| Crystal | Symmetry | System | Theory | Remark | Result | measured |
|---|---|---|---|---|---|---|
| HfAg8 | I4/mmm | - | MACE-MPA-0 (machine-learned potential) | - | Hill-averaged shear modulus G_H 26.52 GPa; Young's modulus (Voigt–Reuss–Hill average) 72.42 GPa; elastic stiffness coefficient c11 128.2 GPa; elastic stiffness coefficient c12 56.94 GPa; elastic stiffness coefficient c13 83.02 GPa; elastic stiffness coefficient c33 105.5 GPa | - |
| fluorite-type CoSi2 | Fm-3m | Be substituting for Si, 1 in 32 | r²SCAN+rVV10 | doubtful | ΔE_sub 1.25 eV | - |
| full-Heusler MnFe2Si | - | point defect Sn_Mn, 1 in every 8 substituted | DFT (r2SCAN) | doubtful: the cell isn't fully relaxed | density of electronic states g(E) within roughly 0.4 eV on either side of the Fermi level 0.991 states/eV per atom; degree of spin polarisation around E_F -4.08 %; net spin magnetization integrated over the cell 39.02 Bohr magnetons; maximum site-projected spin moment 2.788 Bohr magnetons | - |
| Zr3NbN4(11-20) | R-3m | 8.0 Å thick layer | hybrid DFT (HSE06) | - | calculated bandgap 0.00 eV | - |
| BaInAgSSe2 | Cmcm | - | hybrid DFT (HSE06) | - | mass density 6.010 g/cm³; average nearest-neighbor distance 2.710 angstrom; a 4.161 angstrom; b lattice parameter 13.60 angstrom; length of lattice vector c 10.74 angstrom; average distance between In and its 6 nearest neighbours 2.821 angstrom | - |
| ZrRuFeSn | F-43m | - | PBEsol+DMFT | - | largest lasting magnetic moment of any d shell in the paramagnetic regime 0.208 Bohr magnetons; largest instantaneous d-shell magnetic moment 1.720 Bohr magnetons | - |
| Nb3S4 | P6_3/m | point defect Li_Nb, 1 in every 12 substituted | DFT-PBEsol | - | ΔE_sub 0.62 eV | - |
| Cd3Al2GaAs3Se3 | Cm | - | DFT-PBEsol | - | formation energy -0.46 eV atom⁻¹ | - |
| Zr3PtCu2Al3(10-10) | P-62m | 17.0 Å thick layer | DFT-PBEsol | - | calculated bandgap 0.00 eV | - |
| InAl6N7 | Imm2 | point defect Mg_Al (site 2 of 3), doped with 16.7% magnesium | SCAN | - | net spin magnetization integrated over the cell 1 Bohr magnetons; maximum site-projected spin moment 0.422 Bohr magnetons | - |
| Sr2Rh4BiSb3 | C222 | - | DFT-PBEsol | - | density of electronic states g(E) within roughly 0.4 eV on either side of the Fermi level 0.667 states/eV per atom | - |
| MgHgS2 | Cm | Cu substituting for Mg (site 2 of 2), 1 in 8 | DFT (r2SCAN) | - | net spin magnetization integrated over the cell 1 Bohr magnetons; maximum site-projected spin moment 0.414 Bohr magnetons | - |
| Ba9SrCa2 | P4/mmm | - | DFT (r2SCAN) | - | a 6.925 angstrom; length of lattice vector c 15.02 angstrom | - |
| Pd4Cu3Ga2 | - | thin (10-10)-oriented layer, thickness ≈ 7 Å, indices referred to the ordered cell, Ag substituted for the outermost Cu | HISS | - | calculated bandgap 0.00 eV | - |
| Sr2Cu3O5 | Cmmm | point defect Lu_Sr, 1 in every 8 substituted | hybrid DFT (HSE06) | - | density of electronic states g(E) within roughly 0.4 eV on either side of the Fermi level 0.201 states/eV per atom | - |
| HfTiW14 | Cmmm | neutral point defect V_W (site 4 of 6), 32-atom host supercell | r²SCAN+SOC | - | density of electronic states g(E) within roughly 0.4 eV on either side of the Fermi level 0.547 states/eV per atom | - |
| 9R-BaRuO3 | R-3m | La substituting for Ba (site 2 of 2), 1 in 6 | DFT (r2SCAN) | - | ΔE_sub -1.17 eV | - |
| WMoSTe3 | Cm | point defect Sb_Te (site 1 of 3), 1 in every 12 substituted | PET-OMat-S (machine-learned potential) | doubtful: it includes the strain energy of another functional's geometry | ΔE_sub 0.91 eV | - |
| Ti3TaRu4(110) | P4/mmm | 4.3 Å thick layer | hybrid DFT (HSE06) | - | calculated bandgap 0.00 eV | - |
| ScInN2 | Pmc2_1 | - | hybrid DFT (HSE06) | - | a 3.541 angstrom; b lattice parameter 6.097 angstrom; length of lattice vector c 5.500 angstrom; mass density 5.253 g/cm³; average nearest-neighbor distance 2.111 angstrom; shortest nearest-neighbor distance 2.095 angstrom | - |
| Hf3FePt12 | P4/mmm | point defect Zr_Hf (site 1 of 2), 1 in every 6 substituted | DFT-PBEsol | - | ΔE_sub 0.15 eV | - |
| CuC2N3 | Cmcm | Pd substituting for Cu, 1 in 6 | DFT (LDA) | - | calculated widest gap in the density of states around E_F 1.611 eV; calculated energy gap between occupied and unoccupied states 0.000 eV | - |
| FrCsAu6Se4 | C2/m | - | DFT-PBEsol | - | m_h* (harmonic average over directions) 0.433 m₀; Hill-averaged shear modulus G_H 5.88 GPa; Young's modulus (Voigt–Reuss–Hill average) 15.28 GPa; alloy formation enthalpy from the P-3m1 parent compounds FrAu3Se2 and CsAu3Se2 0.168 meV atom⁻¹; Poisson's ratio (Voigt–Reuss–Hill average) 0.299; speed of sound (longitudinal, polycrystalline) 1.548 km s⁻¹ | - |
| Zr4CoGa(110) | P4/mcc | 9.2 Å thick layer | r²SCAN+rVV10 | doubtful: it includes the strain energy of another functional's geometry | specific surface energy 1.98 J/m² | - |
| Hf4Co7Ge6 | Im-3m | point defect Ir_Co (6-fold site), 1 in every 14 substituted | DFT (r2SCAN) | - | ΔE_sub -1.11 eV | - |
| Zr2TiGeO8 | I-4 | neutral point defect Zr_i, 24-atom host supercell | DFT-PBEsol | doubtful: two programs disagree under PBEsol | calculated widest gap in the density of states around E_F 2.237 eV | - |
| MgPdAuZn(110) | F-43m | 6.6 Å thick layer | rMS-RPBEl | - | density of electronic states g(E) within roughly 0.2 eV on either side of the Fermi level 0.389 states/eV per atom | - |
| 3R-AgAlO2 | - | point defect Y_Ag, doped with 25% yttrium | hybrid DFT (HSE06) | - | calculated widest gap in the density of states around E_F 2.135 eV; calculated energy gap between occupied and unoccupied states 0.000 eV | undoped AgAlO2 (3-layer polytype, R-3m): band gap 3.2 eV (powder, diffuse reflectance) |
| zincblende InP | - | point defect Bi_In, 1 in every 16 substituted | PET-OMat-S (machine-learned potential) | - | ΔE_sub 1.56 eV | - |
| VIr2 | I4_1/amd | - | r²SCAN+D3(BJ)-ATM | - | calculated bandgap 0.00 eV | - |
| AgZn2GaS4 | I-42m | - | HISS | - | calculated bandgap 3.19 eV | - |
| HfZr2S3Se3 | R3 | 2D form, 3-layer | HISS+SOC | doubtful | EA 5.12 eV | - |